First-principles data

ordered Ga2Sb0.5P2As0.5 (space group R3m, #160) by PET-MAD-S 1.6 (machine-learned potential) -> E_form -0.27 eV atom⁻¹
TaW3S6Se2 (space group Imm2, #44) by PBE+D3(BJ) -> E_form -0.90 eV atom⁻¹
Y2CuGa8 (space group P4/mmm) by r²SCAN -> E_form -0.42 eV atom⁻¹
ordered Ge1.5Si1.5N4 (space group R3, #146) by r²SCAN (remark: doubtful: it includes the strain energy of another functional's geometry) -> E_form -0.59 eV atom⁻¹
Ru3PrC2 (space group P6/mmm, #191) by LAK (remark: doubtful: it includes the strain energy of another functional's geometry) -> E_form -0.07 eV atom⁻¹
TaMoN2 (space group P-3m1) by GGA-PBEsol -> E_form -0.86 eV atom⁻¹
ordered HgTe0.375Se0.25S0.375 (space group P4mm, #99) by SevenNet-0 (machine-learned potential) -> E_form 0.09 eV atom⁻¹
Ta3WSi8 (space group Immm) by r²SCAN (remark: doubtful: it includes the strain energy of another functional's geometry) -> E_form -0.35 eV atom⁻¹
BAlAsSb (space group P3m1, #156) by PBE+D4 -> E_form 0.09 eV atom⁻¹
EuCoZn12 (space group Fm-3c) by PBE+U -> E_form -0.16 eV atom⁻¹
ZrCo6Ge3Si3 (space group P-6m2) by LDA (remark: doubtful: it includes the strain energy of another functional's geometry) -> E_form -0.54 eV atom⁻¹
AlInZnS4 (space group I-4, #82) by PET-MAD-S 1.6+D3(BJ) (machine-learned potential) -> E_form -1.09 eV atom⁻¹
Cs2LiVP2 (space group Ibam) by GGA-PBE -> E_form -0.55 eV atom⁻¹
ordered AgTa0.5Nb0.5O3 (space group C2, #5) by r2SCAN+rVV10 (remark: doubtful: it includes the strain energy of another functional's geometry) -> E_form -2.08 eV atom⁻¹
Sn4Cu3Au4Pd (space group C2/m, #12) by r²SCAN -> E_form -0.12 eV atom⁻¹
ordered In0.8Ga0.2As0.4Sb0.6 (space group R3m, #160) by LDA -> E_form -0.13 eV atom⁻¹
Ni3Co3Li2C2 (space group P-4m2, #115) by RPBE -> E_form -0.02 eV atom⁻¹
AlIn3N3As (space group Pm, #6) by GGA-PBEsol -> E_form -0.13 eV atom⁻¹
Ta2Nb4C3 (space group C2/m), C2/m order with 39% unlike pairs by MACE-MPA-0 (machine-learned potential) -> E_form -0.56 eV atom⁻¹
MoNbSe2Te2 (space group P3m1, #156) by MACE-MPA-0 (machine-learned potential) (remark: doubtful: it includes the strain energy of another functional's geometry) -> E_form -0.55 eV atom⁻¹
ScSi2TaO8 (space group I-4m2, #119) by SevenNet-0 (machine-learned potential) -> E_form -2.96 eV atom⁻¹
Sn2CuSbBr8 (space group P4mm, #99) by SCAN (remark: doubtful: it includes the strain energy of another functional's geometry) -> E_form -0.53 eV atom⁻¹
ordered In0.5Al0.5Bi (space group Amm2, #38) by TPSS (remark: doubtful: it includes the strain energy of another functional's geometry) -> E_form 0.13 eV atom⁻¹
Ag2SnCl6 (space group Fm-3m) by GGA-PBEsol -> E_form -0.52 eV atom⁻¹
In6AsSb5 (space group P3m1, #156) by r²SCAN -> E_form -0.25 eV atom⁻¹
wurtzite ZnTe (space group P63mc, #186) by PBE+D3(BJ) (remark: doubtful: it includes the strain energy of another functional's geometry) -> E_form -0.38 eV atom⁻¹; vs experimental value: ZnTe (F-43m): formation enthalpy = -119 kJ/mol, or -0.618 eV per atom (at 298 K)
Pd5PtFe6 (space group P4/mmm, #123) by MACE-MPA-0 (machine-learned potential) -> E_form -0.08 eV atom⁻¹
PtCoRuSi6 (space group P3m1, #156) by GGA-PBEsol -> E_form -0.48 eV atom⁻¹
Ag6Ti2MnF18 (space group P-3m1) by PBE+U -> E_form -2.43 eV atom⁻¹
GaS (space group Fm-3m, #225) by PET-MAD-S 1.6 (machine-learned potential) (remark: doubtful: it includes the strain energy of another functional's geometry) -> E_form -0.47 eV atom⁻¹; vs experimental value: GaS (P63/mmc): formation enthalpy = -196 kJ/mol
Y4PO4Cl (space group C2/m) by SevenNet-l3i5 (machine-learned potential) -> E_form -2.95 eV atom⁻¹
Al7Cu4Ni (space group Pmmm, #47) by GGA-PBE -> E_form -0.15 eV atom⁻¹